Simulation summary

- B2GdIr2 (I4/mmm): r²SCAN largest local moment 7.07 μB, volume magnetization μ_0M 1.16 T, unsigned degree of spin polarisation at E_F 5 %, min(E_non-FM) − E_FM 2 meV per magnetic atom
- CrF6Sc (Fm-3m): r²SCAN largest local moment 2.39 μB, volume magnetization μ_0M 0.00 T, min(E_non-FM) − E_FM -2 meV per magnetic atom
- Sr2FeO2(CO3) (Amm2): r2SCAN+U largest local moment 3.31 μB, volume magnetization μ_0M 0.00 T, min(E_non-FM) − E_FM -110 meV per magnetic atom
- FeKLi2O4 (I-42m): GGA-PBE largest local moment 1.98 μB, volume magnetization μ_0M 0.34 T, min(E_non-FM) − E_FM 1.1 meV per magnetic atom
- CuRh2Si (Pnma): r²SCAN (remark: the magnetic order is undecided) largest local moment 0.15 μB, volume magnetization μ_0M 0.07 T, unsigned degree of spin polarisation at E_F 4 %, min(E_non-FM) − E_FM 1 meV per magnetic atom
- CuGd5Sb3 (P6_3/mcm): GGA-PBE largest local moment 7.31 μB, volume magnetization μ_0M 1.84 T, unsigned degree of spin polarisation at E_F 23 %, min(E_non-FM) − E_FM 15 meV per magnetic atom
- Gd2K5O10Tl3 (R-3m): r²SCAN largest local moment 6.86 μB, volume magnetization μ_0M 0.00 T, min(E_non-FM) − E_FM -4 meV per magnetic atom
- Gd2NiSi3 (C222_1): r²SCAN largest local moment 7.10 μB, volume magnetization μ_0M 0.01 T, unsigned degree of spin polarisation at E_F 10 %, min(E_non-FM) − E_FM -3 meV per magnetic atom
- F2MnO5P2 (C2): r2SCAN+U largest local moment 4.10 μB, volume magnetization μ_0M 0.00 T, min(E_non-FM) − E_FM -2 meV per magnetic atom
- dichromium pentafluoride (P-1): r²SCAN largest local moment 2.98 μB, volume magnetization μ_0M 0.96 T, min(E_non-FM) − E_FM 9 meV per magnetic atom [observed: Cr2F5 (C2/c): ordered moment 3.59 μB (for Cr, the larger of two sites', assigned to Cr²⁺, at 2 K, by neutron diffraction, on a powder)]
- C3CoS6Ta6 (C2/m): r²SCAN largest local moment 1.79 μB, volume magnetization μ_0M 0.00 T, unsigned degree of spin polarisation at E_F 0.0 %, min(E_non-FM) − E_FM -6 meV per magnetic atom
- lithium iron dioxide (P4_12_12): r²SCAN largest local moment 3.54 μB, volume magnetization μ_0M 0.00 T, min(E_non-FM) − E_FM -383 meV per magnetic atom [observed: LiFeO2 (tetragonal, I41/amd): ordered moment 4.5 μB (for Fe, 77 K)]
- KAgF5 (P21): r²SCAN largest local moment 0.33 μB, volume magnetization μ_0M 0.00 T, min(E_non-FM) − E_FM -24 meV per magnetic atom
- CrF4Rb2 (P2_1/c): r2SCAN+U (remark: the magnetic order is undecided) largest local moment 3.03 μB, volume magnetization μ_0M 0.35 T, min(E_non-FM) − E_FM 0.0 meV per magnetic atom
- Ca2IrO6Pb (R3): r²SCAN (remark: the magnetic order is undecided) largest local moment 1.05 μB, volume magnetization μ_0M 0.00 T
- K2MnPt3Se6 (R-3m): r2SCAN+rVV10 largest local moment 3.31 μB, volume magnetization μ_0M 0.00 T, min(E_non-FM) − E_FM -14 meV per magnetic atom
- CsO8P2Ru (P-3m1): r²SCAN largest local moment 1.39 μB, volume magnetization μ_0M 0.00 T, min(E_non-FM) − E_FM -139.1 meV per magnetic atom
- La2MoO5 (I4/m): GGA-PBE largest local moment 0.29 μB, volume magnetization μ_0M 0.00 T, min(E_non-FM) − E_FM -22 meV per magnetic atom
- Cr5O9Sr4 (Cmmm): r2SCAN+rVV10 largest local moment 2.74 μB, volume magnetization μ_0M 0.00 T, min(E_non-FM) − E_FM -337 meV per magnetic atom
- Cs2Mn2NP (P4mm): r²SCAN largest local moment 3.24 μB, volume magnetization μ_0M 0.00 T, unsigned degree of spin polarisation at E_F 0.0 %, min(E_non-FM) − E_FM -491 meV per magnetic atom
- Ir2MnSb (I4/mmm): r²SCAN largest local moment 3.92 μB, volume magnetization μ_0M 0.81 T, unsigned degree of spin polarisation at E_F 5 %, min(E_non-FM) − E_FM 31 meV per magnetic atom
- PtYb (Pm-3m): r²SCAN largest local moment 0.38 μB, volume magnetization μ_0M 0.11 T, unsigned degree of spin polarisation at E_F 83 %, min(E_non-FM) − E_FM 25 meV per magnetic atom
- CrFe8Ti7 (Pm-3m): GGA-PBEsol largest local moment 1.40 μB, volume magnetization μ_0M 0.00 T, unsigned degree of spin polarisation at E_F 0.0 %, min(E_non-FM) − E_FM -60 meV per magnetic atom
- Co6Fe5Mn4Si5 (I-4): r²SCAN largest local moment 2.85 μB, volume magnetization μ_0M 1.19 T, unsigned degree of spin polarisation at E_F 97 %, min(E_non-FM) − E_FM 51 meV per magnetic atom
- cobaltic fluoride (I4_1/amd): r2SCAN+U largest local moment 3.15 μB, volume magnetization μ_0M 0.00 T, min(E_non-FM) − E_FM -100.8 meV per magnetic atom [observed: CoF3 (rhombohedral VF3 type, R-3c): ordered moment 4.4 μB (for Co, neutron diffraction)]
- AgCuF4 (P2_1/c): r2SCANh largest local moment 0.82 μB, volume magnetization μ_0M 0.00 T, min(E_non-FM) − E_FM -8 meV per magnetic atom
- FeLu6Sb2 (P-62m): r²SCAN largest local moment 2.41 μB, volume magnetization μ_0M 0.05 T, unsigned degree of spin polarisation at E_F 58 %, min(E_non-FM) − E_FM 27 meV per magnetic atom
- NiMo2S4 (P-1): r²SCAN largest local moment 1.13 μB, volume magnetization μ_0M 0.00 T, unsigned degree of spin polarisation at E_F 0.0 %, min(E_non-FM) − E_FM -21 meV per magnetic atom
- CaCoO2 (Fd-3m): r²SCAN largest local moment 2.59 μB, volume magnetization μ_0M 0.77 T, min(E_non-FM) − E_FM 5 meV per magnetic atom
- O4SiVZn (Cmcm): r2SCAN+U largest local moment 2.26 μB, volume magnetization μ_0M 0.00 T, min(E_non-FM) − E_FM -97.3 meV per magnetic atom
- CuLi3O4 (Cmcm): GGA-PBE largest local moment 0.10 μB, volume magnetization μ_0M 0.06 T, unsigned degree of spin polarisation at E_F 41 %, min(E_non-FM) − E_FM 7 meV per magnetic atom
- BaCrO2 (P4/mmm): r²SCAN largest local moment 2.79 μB, volume magnetization μ_0M 0.00 T, min(E_non-FM) − E_FM -215 meV per magnetic atom